Computed values

Formula & Symmetry & System & Theory & Result & measured \\
\hline
rhombohedral AlCTi$_2$ & R$\bar{3}$m & - & r²SCAN & cell length a 3.056 Å; c-axis lattice parameter 20.66 Å & - \\
monoclinic CdMg$_2$Se$_3$ & Cc & arsenic atom occupying a selenium lattice site (site 3 of 3), 5.56% As & r²SCAN & cell length a 7.402 Å; lattice parameter b 12.62 Å; c-axis lattice parameter 7.421 Å; mean dopant–neighbour distance over the 4 closest atoms 2.634 Å; change in average atomic volume 0.295 % & - \\
PtPd12Sn3 & P4/mmm & Ni substituting for Pd (site 2 of 5), 1 in 24 & r²SCAN & cell length a 4.008 Å; c-axis lattice parameter 15.56 Å; mean dopant–neighbour distance over the 12 closest atoms 2.787 Å; change in average atomic volume -0.819 % & - \\
monoclinic AgCu$_9$Pd$_2$Sn$_4$ & Pm & nickel atom occupying a copper lattice site (site 3 of 9), 1 in 18 & r²SCAN & cell length a 4.722 Å; lattice parameter b 4.392 Å; c-axis lattice parameter 11.36 Å; mean dopant–neighbour distance over the 12 closest atoms 2.731 Å; change in average atomic volume -0.571 % & - \\
Y5Ru2Au & Fmmm & - & r²SCAN & cell length a 10.70 Å; lattice parameter b 10.73 Å; c-axis lattice parameter 13.52 Å & - \\
trigonal Pb$_5$S$_3$Se$_3$Sn & P3m1 & - & r²SCAN & cell length a 4.277 Å; c-axis lattice parameter 20.99 Å & - \\
cubic indium monotelluride (InTe) & Fm$\bar{3}$m & - & r²SCAN & cell length a 6.238 Å & a = 6.177 Å (298 K) \\
tetragonal InLa$_2$Rh$_4$Sn$_3$ & P$\bar{4}$m2 & - & r²SCAN & cell length a 4.490 Å; c-axis lattice parameter 10.83 Å & - \\